{"formula": "InGaPAs", "sg": "P-4m2", "case": "neutral P-on-As antisite, 32-atom cell", "xc": "hybrid DFT (HSE06)", "mean outward displacement of first-shell atoms from the defect site [angstrom]": -0.059, "greatest distance moved by any host atom [angstrom]": 0.059}
{"formula": "Au5Ag4In3", "sg": "#8", "case": "neutral In vacancy defect (Vac_In) (next to 3 Ag, 3 Au and 6 In), 36 atoms per supercell", "xc": "hybrid DFT (HSE06)", "remark": "doubtful: a label or description may not fit the structure that was computed", "density of states within about 0.4 eV of the Fermi energy [states/eV per atom]": 0.236}
{"formula": "Mg3Sc3Rh2", "sg": "#189", "case": "neutral antisite Sc on the Mg sublattice (Sc_Mg), 24-atom supercell, referenced to the pure elements", "xc": "DFT (PBEsol)", "energy of formation [eV]": 0.2}
{"formula": "RuFeP2", "sg": "#26", "case": "neutral N interstitial (N_i), 32 atoms per supercell", "xc": "PBEsol+DMFT", "long-time d-shell moment in the paramagnet (maximum over sites) [μ_B]": 0.347, "max. d-shell μ_inst [μ_B]": 1.646}
{"formula": "RuSn2", "sg": "#140", "case": "Mg substituting for Sn (Mg_Sn), 1 of 16 replaced", "xc": "hybrid DFT (HSE06)", "substitutional energy [eV]": 0.1}
{"formula": "PtAg3", "sg": "#221", "case": "(311)-oriented surface, 7.3 Å slab", "xc": "r2SCAN+D3(BJ)-ATM+SOC", "density of states within about 0.2 eV of the Fermi energy [states/eV per atom]": 0.345}
{"formula": "Sr2Cu3Al6", "sg": "#189", "case": "(10-10)-oriented surface, 20.1 Å slab", "xc": "DFT (r2SCAN)", "workfunction [eV]": 2.9}
{"formula": "TaIrZn2", "sg": "F-43m", "case": "(110) surface, 13.1 Å film", "xc": "rVV10", "remark": "doubtful: the cells may differ in a second way, such as a distortion that only some of them made, so their differences needn't come from the stated change", "workfunction [eV]": 4.9}
{"formula": "Sc6PtSe2", "sg": "#189", "xc": "HSE12s", "theoretical energy band gap [eV]": 0.0}
{"formula": "Au3AgSn3", "sg": "#148", "case": "(10-11)-oriented surface, 12.9 Å slab", "xc": "DFT (LDA)", "density of states within about 0.2 eV of the Fermi energy [states/eV per atom]": 0.423}
{"formula": "Pb6S5Te", "sg": "#12", "case": "(010)-oriented surface, 12.8 Å slab", "xc": "MACE-MPA-0 (machine-learned potential)", "surface energy γ [J/m^2]": 0.2}
{"formula": "Au4Cu5Zn", "sg": "C2/m", "case": "(100) surface, 13.4 Å film", "xc": "HSEsol", "workfunction [eV]": 4.7}
{"formula": "Nb5Te4", "sg": "#87", "case": "Na substituting for Nb (Na_Nb) (12-fold site), 1 of 15 replaced", "xc": "r2SCAN+SOC", "density of states within about 0.4 eV of the Fermi energy [states/eV per atom]": 0.621}
{"formula": "V2Sn", "sg": "#139", "case": "(101)-oriented surface, 9.1 Å slab", "xc": "DFT (PBEsol)", "magnetic moment per atom [μB/atom]": 0.2}
{"formula": "TiTa3Nb2C3", "sg": "#156", "xc": "HISS", "density of states within about 0.4 eV of the Fermi energy [states/eV per atom]": 0.293}
{"formula": "PdGa", "sg": "P213", "case": "(001) surface, 14.6 Å film", "xc": "hybrid DFT (HSE06)", "theoretical energy band gap [eV]": 0.0}
{"formula": "TiIrGe", "sg": "#190", "case": "Sb substituting for Ge (Sb_Ge), 1 of 12 replaced", "xc": "SCAN+rVV10", "density of states within about 0.4 eV of the Fermi energy [states/eV per atom]": 0.368}
{"formula": "WNiP", "sg": "#157", "case": "S substituting for P (S_P) (3-fold site), 1 of 9 replaced", "xc": "DFT (r2SCAN)", "length of lattice vector a [angstrom]": 5.804, "lattice parameter c [angstrom]": 3.757, "average distance from the dopant site to its 3 nearest neighbors [angstrom]": 2.234, "atomic volume change ΔΩ/Ω0 [%]": 0.036}
{"formula": "FePt2Ni", "sg": "#123", "case": "In substituting for Fe (In_Fe), 1 of 8 replaced", "xc": "DFT (r2SCAN)", "length of lattice vector a [angstrom]": 3.873, "lattice parameter c [angstrom]": 3.664, "average distance from the dopant site to its 12 nearest neighbors [angstrom]": 2.760, "atomic volume change ΔΩ/Ω0 [%]": 1.496}
{"formula": "HfTiTe4", "sg": "#74", "xc": "r2SCAN+SOC", "density of states within about 0.4 eV of the Fermi energy [states/eV per atom]": 0.369}
{"formula": "CaCoPdGe2", "sg": "#119", "case": "neutral Pd vacancy defect (Vac_Pd), 25 atoms per supercell", "xc": "vdW-DF-cx", "density of states within about 0.4 eV of the Fermi energy [states/eV per atom]": 0.657, "spin polarization around the Fermi energy [%]": -1.83, "cell spin magnetic moment [μ_B]": 1.712, "largest local magnetic moment (spin contribution) [μ_B]": 0.688}
{"formula": "CaMgY2", "sg": "#123", "case": "(110)-oriented surface, 10.6 Å slab", "xc": "HSE12s", "remark": "doubtful: it includes the strain energy of another functional's geometry", "surface energy γ [J/m^2]": 0.8}
{"formula": "Ag4Mn3Te8", "sg": "#166", "case": "Al substituting for Mn (Al_Mn), 1 of 6 replaced", "xc": "hybrid DFT (HSE06)", "cell spin magnetic moment [μ_B]": 18.71, "largest local magnetic moment (spin contribution) [μ_B]": 4.401}
{"formula": "Cu7Ge", "sg": "Fm-3m", "case": "Sn substituting for Ge, 1 in 4", "xc": "hybrid DFT (HSE06)", "remark": "doubtful", "density of states within about 0.4 eV of the Fermi energy [states/eV per atom]": 0.228}
{"formula": "MnIr3Al2", "sg": "#164", "case": "Ga substituting for Al (Ga_Al), 1 of 12 replaced", "xc": "SevenNet-0 (machine-learned potential)", "substitutional energy [eV]": 1.0}
{"formula": "HfZrVS6", "sg": "#146", "case": "neutral antisite vanadium on the Hf sublattice, 36-atom supercell, referenced to the pure elements", "xc": "r2SCAN+D3(BJ)", "energy of formation [eV]": 2.5}
{"formula": "foordite Nb2SnO6", "xc": "PBEsol0+SOC", "mean atomic volume [Å3/atom]": 13, "experimental value": "volume = 12.87 Å³/atom (diffraction)"}
{"formula": "AgAsO3", "sg": "#148", "case": "(10-11)-oriented surface, 12.4 Å slab", "xc": "MACE-MPA-0+D3(BJ) (machine-learned potential)", "surface energy γ [J/m^2]": 0.6}
{"formula": "Sn2TiO4", "sg": "#135", "case": "Te substituting for Ti (Te_Ti), 1 of 4 replaced", "xc": "PBEsol+DMFT", "long-time d-shell moment in the paramagnet (maximum over sites) [μ_B]": 0.000, "max. d-shell μ_inst [μ_B]": 1.178}
{"formula": "Ni2CuSn4", "sg": "#166", "case": "(0001)-oriented surface, 8.6 Å slab", "xc": "DFT (PBEsol)", "workfunction [eV]": 4.2}
{"formula": "MgRuIrGe", "sg": "#216", "case": "Ca substituting for Mg (Ca_Mg), 1 of 8 replaced", "xc": "DFT (r2SCAN)", "remark": "doubtful", "substitutional energy [eV]": 1.3}
{"formula": "Ta2AlC", "sg": "#160", "case": "(11-20)-oriented surface, 4.6 Å slab", "xc": "DFT (PBEsol)", "workfunction [eV]": 3.9}